Q: What does DFT-r2SCAN give for YAlGe (Cmcm)?
A: The G-modulus is 62 GPa and the elastic modulus (E) is 150 GPa.

Q: What does r2SCAN+U give for BeCoSiO4 (I-4)?
A: The magnetic moment per atom is 0.00 μB/atom.

Task: estimate the DFT-r2SCAN result for MoCoB$_{2}$ (Pnma, No. 62).
Answer: magnetic moment per atom 0.00 μB/atom

Q: What does DFT-r2SCAN give for PdHfS3 (C2/m)?
A: The V/N is 21.4 Å³ per atom.

Task: estimate the DFT-PBEsol result for Li4CoO4 (Cmcm) (compare: mixture).
Answer: V$_{PBEsol}$ 9.62 Å³ per atom, formation energy calculated with the PBEsol functional -1.590 eV atom⁻¹ and highest PBEsol on-site magnetic moment 2.80 μB

Q: What does DFT-PBE give for Nb2CO (R-3m)?
A: The volumetric mass density is 7.66 g cm⁻³, the signed distance to the hull of all other phases (positive above) is 172 meV per atom, the E$_{coh}$ is 7.39 eV atom⁻¹ and the N(E$_{F}$) is 0.29 per eV per atom.

Q: What does DFT-r2SCAN give for Sr$_{2}$FeIrO$_{6}$ (I4/mmm, No. 139)?
A: The V/N is 12.2 Å³ per atom.

Q: What does DFT-r2SCAN give for Mn$_{5}$FeSi$_{2}$ (P$\bar{4}$m2, No. 115)?
A: The volumetric mass density is 6.77 g cm⁻³, the E$_{coh}$ is 4.02 eV atom⁻¹ and the N(E$_{F}$) is 0.35 per eV per atom.

Q: What does DFT-HSE06 give for TlInBr2 (Pmmn)?
A: The theoretical band gap is 2.19 eV.

Q: What does DFT-r2SCAN give for WTc3N4Cl8 (C2)?
A: The volumetric mass density is 4.03 g cm⁻³, the signed distance to the hull of all other phases (positive above) is 137 meV per atom and the E$_{coh}$ is 4.11 eV atom⁻¹.

Task: estimate the DFT-HSE06 result for BaMgI$_{4}$ (I4$_{1}$/a, No. 88).
Answer: theoretical band gap 4.41 eV

Q: What does DFT-r2SCAN give for Mn$_{3}$S$_{4}$ (P$\bar{1}$, No. 2)?
A: The volumetric mass density is 3.80 g cm⁻³, the signed distance to the hull of all other phases (positive above) is 21 meV per atom and the E$_{coh}$ is 4.03 eV atom⁻¹.

Q: What does DFT-r2SCAN give for CsCdSbTe$_{2}$S (Cmc2$_{1}$, No. 36)?
A: The theoretical E$_{g}$ (direct) is 1.30 eV.

Task: estimate the r2SCAN+rVV10 result for Co$_{2}$TeO$_{6}$ (P4$_{2}$/mnm, No. 136).
Answer: V/N 9.5 Å³ per atom

Task: estimate the r2SCAN+rVV10 result for Be(NH2)Br (C2221).
Answer: volumetric mass density 2.76 g cm⁻³, signed distance to the hull of all other phases (positive above) -2 meV per atom and E$_{coh}$ 3.86 eV atom⁻¹

Q: What does r2SCAN+rVV10 give for AgCu$_{2}$I$_{3}$ (Cmme, No. 67)?
A: The V/N is 28.3 Å³ per atom.

Task: estimate the DFT-r2SCAN result for Na$_{2}$CaS$_{2}$ (Pbcn, No. 60).
Answer: theoretical band gap 3.31 eV

Task: estimate the r2SCAN+U result for VSiF$_{6}$ (P$\bar{3}$1c, No. 163).
Answer: formation enthalpy -3.27 eV atom⁻¹

Q: What does r2SCAN+rVV10 give for Cu$_{3}$Hg$_{2}$S$_{2}$Cl$_{3}$ (C2/m, No. 12)?
A: The formation enthalpy is -0.52 eV atom⁻¹.

Task: estimate the DFT-r2SCAN result for CsCN (R3m, No. 160).
Answer: magnetic moment per atom 0.00 μB/atom

Task: estimate the r2SCAN with spin-orbit coupling, self-consistent result for FeNiPt$_{2}$ (I4/mmm, No. 139).
Answer: MCA constant K from self-consistent r2SCAN calculations 2.75 MJ/m³ and magnetocrystalline anisotropy energy (MAE) per magnetic atom from self-consistent r²SCAN calculations 0.464 meV

Q: What does PET-MAD, harmonic (on a structure that the potential relaxed and DFT didn't) give for Li$_{2}$PdCuH$_{6}$ (Fm$\bar{3}$m, No. 225)?
A: The MLIP-predicted lowest ω$_{opt}$(Γ) (< 0 if imaginary) is 110 1/cm, the highest Γ-point phonon frequency without LO-TO splitting (machine-learning potential) is 1682 1/cm, the lowest cell-doubling zone-boundary phonon frequency (MLIP, imaginary modes shown as negative) is 84 1/cm, the MLIP minimum phonon frequency ω$_{min}$ (negative if imaginary, otherwise 0) is 0 1/cm, the MLIP maximum phonon frequency is 1729 1/cm and the MLIP-predicted mean phonon wavenumber is 626 1/cm.

Task: estimate the HSEsol result for CsTaCl$_{6}$ (P6$_{3}$mc, No. 186).
Answer: theoretical E$_{g}$ (direct) 4.11 eV, theoretical band gap in the presence of spin-orbit coupling 4.02 eV, volumetric mass density 3.16 g cm⁻³ and signed distance to the hull of all other phases (positive above) -76 meV per atom

Task: estimate the r2SCAN+rVV10 result for CsPO$_{3}$ (P2$_{1}$/c, No. 14).
Answer: V/N 18.1 Å³ per atom

Q: What does r2SCAN+U give for KFe$_{2}$F$_{7}$ (Cmc2$_{1}$, No. 36)?
A: The V/N is 14.7 Å³ per atom.

Task: estimate the r2SCAN+rVV10 result for Hg$_{3}$AsS$_{4}$Cl (R3m, No. 160).
Answer: magnetic moment per atom 0.00 μB/atom

Task: estimate the r2SCAN+rVV10 result for InSbS$_{3}$ (Pnma, No. 62).
Answer: magnetic moment per atom 0.00 μB/atom

Task: estimate the r2SCAN+U+rVV10 result for Rb2MoCl4 (P4/mmm).
Answer: V/N 32.5 Å³ per atom

Q: What does DFT-HSE06 give for Rb$_{2}$Al$_{2}$Sb$_{2}$O$_{7}$ (P$\bar{3}$m1, No. 164)?
A: The theoretical E$_{g}$ (direct) is 4.79 eV.

Q: What does HISS give for ZnGeN2 (P-42c)?
A: The band gap calculated with HISS is 3.51 eV and the theoretical HISS minimum direct gap minus fundamental gap is 0.00 eV.
Measurements on ZnGeN2 (Pna21) find a band gap of 3.2 eV (powder, diffuse reflectance at room temperature).

Task: estimate the DFT-r2SCAN result for KFe2Ni2As4 (Pmma).
Answer: volumetric mass density 4.57 g cm⁻³, E$_{coh}$ 3.68 eV atom⁻¹ and N(E$_{F}$) 0.33 per eV per atom

Task: estimate the DFT-r2SCAN result for Sr$_{2}$Fe(CN)$_{2}$ (I4/mmm, No. 139).
Answer: largest atomic magnetic moment 2.04 μB, saturation magnetization 0.20 T, absolute spin polarisation at the Fermi level 61 % and lowest energy among non-FM spin configurations, referenced to FM 6 meV per magnetic atom